Computed values

We ran GGA-PBE on rhombohedral KLuSTe (R3m, no. 160) (using the KLaSTe cell parameters) and found that its computed band gap is 1.90 eV.
When trigonal AlCoNi (P3m1, no. 156) (using the FeCoNi cell parameters) is calculated with revTPSS, the computed band gap is 0.00 eV.
We ran HSE06@PBE on Ga2TeSe (P-6m2) (at 4 GPa) and found that its computed band gap is 0.69 eV. Experiment gives GaTe0.5Se0.5 (alloy, monoclinic, C2/m) a band gap of 1.8 eV (nanostructure, photoluminescence).
We ran HSE on cubic Ca3VO4 (Pm-3m, no. 221) and found that its computed band gap is 4.09 eV.
We ran GW (G0W0@PBE) on rock-salt AgCl (Fm-3m) and found that its computed band gap is 2.13 eV. Measurements on it find a band gap of 3.2 eV (indirect).
When Co3NiSi8 (Cmmm) (at 16 GPa) is calculated with WC, the computed band gap is 0.00 eV.
When SnSSe (P63mc) is calculated with HSE06@PBE, the computed band gap is 1.24 eV. When SnSSe (alloy, P-3m1) is measured, the band gap is 1.59 eV (nanostructure, diffuse reflectance).
When tetragonal NbTeF2 (P4/mmm, no. 123) (+3.6% equibiaxial strain in (001)) is calculated with GGA-PBEsol, the computed band gap is 0.00 eV.
We ran GGA-PBE on rhombohedral Ga4Al3P7 (R3m, no. 160) (ordered R3m structure with 14% unlike-atom pairs) and found that its computed band gap is 1.48 eV.
When triclinic ordered K0.5Na3.5B2O5 (P1, no. 1) is calculated with HSE06@PBE, the computed band gap is 5.36 eV.
When trigonal MgZn2O3 (P3m1, no. 156) is calculated with HSE06@PBE, the computed band gap is 3.05 eV. Experimentally, MgZn2O3 (alloy, P63mc) has a band gap of 3.99 eV (film, optical transmission).
We ran PBE+D3(BJ) on monoclinic hafnium tetrachloride (P2/c, no. 13) (under +6.75% shear between [010] and [001]) and found that its computed band gap is 3.84 eV.